DFT results

- GaAlNP in P3m1: PBEsol (remark: without LO-TO splitting) top optical phonon 685 cm⁻¹
- NiAs-type NiTe: PBEsol mean Fermi velocity 4.992 10⁵ m/s
- Y$_2$Ga$_2$AlN$_5$ in R-3m: PBEsol density 6.178 g/cm³, mean distance to the nearest neighbour 2.198 Å, lattice constant a 3.187 Å, lattice constant c 37.98 Å, mean distance from the Ga site to its 6 nearest neighbours 2.185 Å
- Li$_6$SiMoO$_8$ in Pm, +3% biaxial strain parallel to (001), zero out-of-plane strain: PBE mean distance to the nearest neighbour 1.807 Å, shortest distance from Si to its first shell of neighbours 1.665 Å, longest distance from Si to its first shell of neighbours 1.676 Å
- La$_2$CoIn$_8$ in P4/mmm: PET-OMat-S (machine-learned potential) elastic constant C44 29.41 GPa, Poisson's ratio (Hill average) 0.270, longitudinal speed of sound in a polycrystal 3.603 km/s, transverse speed of sound in a polycrystal 2.023 km/s, elastic Debye temperature 228.3 K
- CdS in P6$_3$mc, +1.5% (10-10) biaxial strain: PBEsol mean electron mass 0.11 electron masses [expt.: unstrained CdS (phase not stated): electron mass = 0.2 m_e (isotropic)]
- NbMoSe2S2 in P-6m2: PBE+D3(BJ) volume 19.1 Å³ per atom
- CoMoGe2 in P21, +1% uniaxial strain along [010]: PBEsol lattice constant a 4.803 Å, lattice constant b 4.760 Å, lattice constant c 4.824 Å, density 9.038 g/cm³, mean distance to the nearest neighbour 2.408 Å, shortest distance from Co to its first shell of neighbours 2.357 Å
- Na3SbS4 in I-43m, +2.25% shear strain between [001] and [110]: PBEsol lowest optical phonon at the zone centre (negative if imaginary) 61.40 cm⁻¹, mean electronic relative permittivity 5.081, long-wavelength refractive index (mean over directions) 2.254
- Co$_3$Pd$_2$Ni$_3$ in Pm, +2% (001) biaxial strain: PBE+D2 net moment 1.05 μB per atom
- WMoO$_6$ in P4mm: SevenNet-l3i5 (machine-learned potential) volume 14.5 Å³ per atom
- ReWTe4 in P-6m2: PBE density of states within about 0.2 eV of the Fermi level 0.566 states/eV per atom
- MnOTe in Imm2, +2% biaxial strain in the (001) plane, other dimensions held: PBEsol net moment 0.00 μB per atom
- Co6Al2C in P4/mmm: r2SCAN net moment 0.64 μB per atom
- InGa$_3$N$_4$ in R3m: LDA computed band gap 0.45 eV [expt.: In0.25Ga0.75N (alloy, wurtzite, P63mc): band gap = 2.71 eV (film, spectroscopic ellipsometry)]
- HgZnS$_2$ in P3m1: r2SCAN energy of formation -0.55 eV per atom
- PbBi$_6$Se$_{10}$ in R-3m: LDA (remark: doubtful: the gap is so narrow that the bands may be crossed or inverted) computed band gap 0.11 eV
- zinc-blende CuCl in F-43m, +1% uniaxial strain along [001]: PBEsol lowest optical phonon at the zone centre (negative if imaginary) 166.7 cm⁻¹
- W$_3$MoS$_4$Se$_4$ in Pmm2, +1% (010) biaxial strain: optB88-vdW computed smallest direct gap 0.893 eV
- hcp Cu: GFN1-xTB (tight binding) lowest optical phonon at the zone centre (negative if imaginary) 66.00 cm⁻¹
- ScIn$_3$N$_4$ in Pm-3m: LDA computed smallest direct gap 0.875 eV
- WZrS$_4$ in P-6m2, +3% (0001) biaxial strain: GFN1-xTB (tight binding) (remark: doubtful: it relaxed to a cell whose proportions differ from the given one's by over 8%) volume 19.9 Å³ per atom
- Sn$_2$Ge$_5$Si$_5$ in P1, shear strain of +1.5% between the [010] and [001] directions: PBEsol (remark: doubtful: it relaxed to a cell whose proportions differ from the given one's by over 8%) energy relative to the unstrained cell 0.564 meV/atom, shear stress 0.509 GPa
- KAgPdBr4 in Pmmm: PBEsol computed band gap 0.75 eV